Task: estimate the PBEsol result for Sc3BiO4Se2 (Amm2).
Answer: mean interatomic distance between scandium and its 4 nearest neighbouring atoms 2.067 Å

Q: What does PBE give for the (111) L12 Ni3Pd surface (4.2 Å film)?
A: The net magnetic moment μ is 0.63 μB per atom.

Q: What does HSE06@PBE give for the (11-20) CuPt-type InGaP2 surface (8.1 Å film)?
A: The electron affinity (EA) is 3.66 eV.

Q: What does LDA give for the (001) surface of rock-salt TiN (Fm-3m) (12.8 Å film)?
A: The D(E) averaged from about 0.2 eV below to about 0.2 eV above EF is 0.370 states/eV per atom.

Q: What does rVV10 give for the W_S⁰ defect (site 2 of 6) in W2MoS6 (Cm) (36-atom cell)?
A: The mean outward NN displacement Δr around the defect is -0.015 Å and the maximum displacement of a host atom from its unrelaxed position is 0.153 Å.

Task: estimate the PET-MAD-S 1.6 (machine-learned potential) result for GeCSi6 (P-42m).
Answer: atomic volume 17.5 Å^3/atom

Q: What does PBEsol give for the (110) zincblende aluminum arsenide surface (F-43m) (14.1 Å film)?
A: The γ_surf is 0.81 J m-2.

Q: What does revPBE give for the (010) YSc2N3 surface (Immm) (7.0 Å film) (remark: doubtful: it includes the strain energy of another functional's geometry)?
A: The γ_surf is 1.03 J m-2.

Q: What does PET-MAD-S 1.6 (machine-learned potential) give for the S_C defect in TiHfCN (R3m) (1 in 7)?
A: The substitutional energy is 0.22 eV.

Task: estimate the PBE result for Ti3SnS8 (P-3m1).
Answer: D(E) averaged from about 0.4 eV below to about 0.4 eV above EF 0.202 states/eV per atom

In experiments on bulk InP (zinc blende, F-43m), the band gap is 1.34 eV (300 K).
Task: estimate the HSE06@PBE result for the (110) zincblende indium(III) phosphide surface (16.6 Å film).
Answer: calculated bandgap 1.66 eV

Q: What does optB86b-vdW give for an atomically thin sheet of BiSbSe3 (R3m) (3 layers) (remark: doubtful)?
A: The electron affinity (EA) is 5.26 eV.

Q: What does r2SCAN give for an atomically thin sheet of Si3H (with F for the outermost H)?
A: The electron affinity (EA) is 5.79 eV.

Q: What does MACE-MPA-0+D3(BJ) (machine-learned potential) give for Na4SeS (P4/mmm)?
A: The atomic volume is 23.9 Å^3/atom.

Q: What does r2SCAN give for a sheet of In2TeS (remark: doubtful)?
A: The electron affinity (EA) is 3.72 eV.

Task: estimate the PBE result for NiSi2 (Fm-3m).
Answer: D(E) averaged from about 0.4 eV below to about 0.4 eV above EF 0.296 states/eV per atom

Q: What does optB88-vdW give for the (100) Na6PbO5 surface (I4mm) (11.7 Å film)?
A: The electron affinity (EA) is 3.68 eV.

Q: What does PBE+D3(BJ) give for an atomically thin sheet of tungsten sulfoselenide (WSeS) (P-3m1) (1 layer) (remark: doubtful)?
A: The electron affinity (EA) is 3.22 eV.

Task: estimate the revPBE+D3(BJ) result for the Sb_Ge defect (site 1 of 2) in MgZnGe2O6 (R3) (1 in 8).
Answer: calculated maximum gap around the Fermi energy 2.553 eV and calculated energy of the lowest unoccupied state relative to the highest occupied state 0.000 eV

Task: estimate the r2SCAN result for In substituting for Ti in TiRuO4 (Cmmm) (1 in 4).
Answer: cell parameter a 6.523 Å, unit-cell edge length b 6.655 Å, cell length c 3.009 Å, ⟨dNN⟩ (dopant site, 6-fold coordination) 2.126 Å and per-atom volume change ΔV/V0 2.915 %

Task: estimate the PBE result for a neutral Ga vacancy (site 1 of 2) in Ga2AlSb3 (P3m1) (24-atom cell).
Answer: mean outward NN displacement Δr around the defect -0.260 Å and maximum displacement of a host atom from its unrelaxed position 0.299 Å

Task: estimate the PBE result for the (110) PtNiSi2 surface (P4mm) (9.2 Å film).
Answer: workfunction 4.80 eV

Experimentally, GaSe (P63mc) has a band gap of 3.0 eV (film, 2 layers, 77 K, scanning tunnelling spectroscopy).
Task: estimate the HSE06@PBE result for an atomically thin sheet of delta-gallium(II) selenide (1 layer).
Answer: calculated bandgap 2.90 eV

Task: estimate the LDA result for the (100) SiSn surface (Imm2) (4.2 Å film, hydrogen-capped).
Answer: ionization energy 4.99 eV

Task: estimate the MACE-MPA-0 (machine-learned potential) result for a neutral Hf-on-Zr antisite in Hf3Zr (Pmm2) (32-atom cell, Hf-rich).
Answer: defect formation energy 0.00 eV

Q: What does PBEsol+D3(BJ) give for In3Ga2Al3N8 (Cm) (remark: doubtful: it includes the strain energy of another functional's geometry)?
A: The formation energy per atom is -0.66 eV per atom.

Task: estimate the PBE result for the Al_In⁰ defect in In2GaAl2P5 (Cm) (30-atom cell, from the pure elements) (remark: doubtful: it includes the strain energy of another functional's geometry).
Answer: defect formation energy -0.89 eV

Q: What does PBEsol give for the V_O⁰ defect (site 1 of 4) in Ba2Hf7O16 (R-3) (25-atom cell, from the pure elements) (remark: doubtful)?
A: The defect formation energy is 6.65 eV.

Q: What does LDA give for the (11-20) CdMnSSe surface (R3m) (3.8 Å film) (remark: not the ground state)?
A: The maximum atom-resolved spin moment is 4.594 μB.

Q: What does MACE-MPA-0 (machine-learned potential) give for the (11-20) CuPt-ordered Ga2PAs surface (R3m) (6.0 Å film)?
A: The γ_surf is 0.64 J m-2.

Task: estimate the PBEsol result for ThSc (P4/mmm).
Answer: atomic volume 27.2 Å^3/atom

Q: What does PBE give for TiMoN2 (P63/mmc)?
A: The cell parameter a is 2.862 Å and the cell length c is 11.18 Å.